hexagonal WC (P-6m2): calculated and measured properties

C11
- calculated, vdW-DF2: 612 GPa
- calculated, DFT-LDA: 758 GPa
- calculated, vdW-DF-cx: 726 GPa
- calculated, GGA-PBE: 700 GPa
- calculated, GGA-PBEsol: 736.9 GPa
- calculated, PBE0: 794 GPa
- calculated, HSE06 hybrid DFT: 784 GPa
- calculated, r2SCAN+rVV10: 748 GPa
- calculated, HSE06+D3: 825 GPa
- calculated, HISS: 842.2 GPa
- calculated, PET-OMat-S (machine-learned potential): 692.2 GPa
- calculated, r2SCAN meta-GGA: 737 GPa
- calculated, revPBE+D3: 744 GPa
- calculated, RPBE: 681 GPa
- experiment: 720 GPa (single crystal, ultrasonic pulse-echo)

Shear modulus
- calculated, GGA-PBE: 281 GPa
- calculated, rVV10: 270 GPa
- calculated, r2SCAN meta-GGA: 297 GPa
- calculated, BLYP: 253 GPa
- calculated, HSE06 hybrid DFT: 320 GPa
- calculated, PBE0: 326 GPa
- calculated, PBE+D3: 295 GPa
- calculated, revTPSS: 298 GPa
- calculated, DFT-LDA: 304 GPa
- calculated, GGA-PBEsol: 296 GPa
- calculated, BEEF-vdW: 282 GPa
- calculated, SCAN: 294 GPa
- calculated, revPBE+D3: 302 GPa
- calculated, r2SCAN+rVV10: 301 GPa
- experiment: 270 GPa (298 K)
- experiment: 282 GPa (hexagonal)

C12
- calculated, r2SCAN meta-GGA: 241.3 GPa
- calculated, HISS: 266.8 GPa
- calculated, rev-vdW-DF2: 238 GPa
- calculated, r2SCANh: 251 GPa
- calculated, r2SCAN+D4: 246 GPa
- calculated, revTPSS: 244 GPa
- calculated, GGA-PBE: 231 GPa
- calculated, vdW-DF2: 195 GPa
- calculated, GGA-PBEsol: 243.5 GPa
- calculated, HSE06 hybrid DFT: 249 GPa
- calculated, CHGNet 0.3.0 (machine-learned potential): 153 GPa
- calculated, PET-MAD-S 1.6 (machine-learned potential): 171.1 GPa
- calculated, HSE06+D3: 272 GPa
- calculated, PBE0: 254 GPa
- experiment: 254 GPa (single crystal)

Transverse speed of sound
- calculated, GGA-PBEsol: 4.331 km/s
- calculated, optB86b-vdW: 4.29 km/s
- calculated, PET-MAD-S 1.6 (machine-learned potential): 3.916 km/s
- calculated, LAK: 4.42 km/s
- calculated, r2SCAN meta-GGA: 4.361 km/s
- calculated, r2SCAN+D3: 4.39 km/s
- calculated, vdW-DF-cx: 4.31 km/s
- calculated, HSE06 hybrid DFT: 4.52 km/s
- calculated, GGA-PBE: 4.27 km/s
- calculated, HISS: 4.649 km/s
- calculated, AM05: 4.34 km/s
- calculated, PET-OMAD-S (machine-learned potential): 4.036 km/s
- calculated, r2SCAN+D4: 4.38 km/s
- calculated, DFT-LDA: 4.35 km/s
- experiment: 3980 m/s, or 3.98 km/s
- experiment: 4.4 km/s (ceramic, 98.5% dense, sound velocity measurement)
- experiment: 4.3 km/s (ceramic, hot-pressed, 2.8 wt% W2C, about 1% porosity)

Volume
- calculated, MS2: 10.3 Å³/atom
- calculated, DFT-LDA: 10.13 Å³/atom
- calculated, GGA-PBEsol: 10.29 Å³/atom
- calculated, r2SCAN0: 10.24 Å³/atom
- calculated, LAK: 10.57 Å³/atom
- calculated, r2SCAN meta-GGA: 10.42 Å³/atom
- calculated, r2SCAN+D4: 10.36 Å³/atom
- calculated, MS-PBEl: 10.41 Å³/atom
- calculated, PBE0: 10.29 Å³/atom
- calculated, GGA-PBE: 10.53 Å³/atom
- calculated, BEEF-vdW: 10.53 Å³/atom
- calculated, WC: 10.33 Å³/atom
- calculated, r2SCAN+rVV10: 10.36 Å³/atom
- calculated, revPBE: 10.61 Å³/atom
- experiment: 10.38 Å³/atom (diffraction)
- experiment: 10.32 Å³/atom (diffraction)

C44
- calculated, DFT-LDA: 330 GPa
- calculated, HISS: 364.1 GPa
- calculated, optB86b-vdW: 309 GPa
- calculated, r2SCANh: 332 GPa
- calculated, AM05: 327 GPa
- calculated, revPBE+D3: 328 GPa
- calculated, PBE0: 348 GPa
- calculated, GGA-PBE: 300 GPa
- calculated, MS2: 326 GPa
- calculated, SCAN: 318 GPa
- calculated, HSE06 hybrid DFT: 342 GPa
- calculated, r2SCAN meta-GGA: 315 GPa
- calculated, GGA-PBEsol: 320.6 GPa
- calculated, MACE-MPA-0 (machine-learned potential): 231.2 GPa
- experiment: 328 GPa (single crystal)

C33
- calculated, GGA-PBEsol: 987.9 GPa
- calculated, GGA-PBE: 945 GPa
- calculated, revPBE+D3: 993 GPa
- calculated, HSE06 hybrid DFT: 1067 GPa
- calculated, r2SCAN meta-GGA: 993.3 GPa
- calculated, PET-OMat-S (machine-learned potential): 922.7 GPa
- calculated, DFT-LDA: 1022 GPa
- calculated, CHGNet 0.3.0 (machine-learned potential): 517.6 GPa
- calculated, vdW-DF3-opt2: 962 GPa
- calculated, SCAN: 1007 GPa
- calculated, PBE0: 1078 GPa
- calculated, BEEF-vdW: 941 GPa
- calculated, r2SCANh: 1042 GPa
- calculated, HSEsol: 1094 GPa
- experiment: 972 GPa (single crystal)

Debye temperature
- calculated, B3LYP: 653 K
- calculated, PET-OMAD-S (machine-learned potential): 610.5 K
- calculated, r2SCAN+D3: 660 K
- calculated, GGA-PBEsol: 655.1 K
- calculated, DFT-LDA: 660 K
- calculated, optB86b-vdW: 643 K
- calculated, PBE0: 686 K
- calculated, BLYP: 608 K
- calculated, revPBE+D3: 658 K
- calculated, vdW-DF2: 600 K
- calculated, GGA-PBE: 638 K
- calculated, CHGNet 0.3.0 (machine-learned potential): 310.5 K
- calculated, vdW-DF3-opt2: 644 K
- calculated, r2SCAN meta-GGA: 656.6 K
- experiment: 493 K (hexagonal, calorimetric, computed per mole of metal atoms only, low-temperature specific heat)
- experiment: 621 K (calorimetric, per gram-atom basis, average or preferred value, low-temperature heat capacity)

Thermal expansion at 300 K
- calculated, PET-OMAD-S (machine-learned potential): 3.686 10⁻⁶/K
- calculated, GGA-PBEsol: 3.419 10⁻⁶/K
- calculated, r2SCAN meta-GGA: 3.6 10⁻⁶/K
- experiment: 5.2 10⁻⁶/K (hexagonal, 293 to 2073 K)
- experiment: 3.84 10⁻⁶/K (WC type)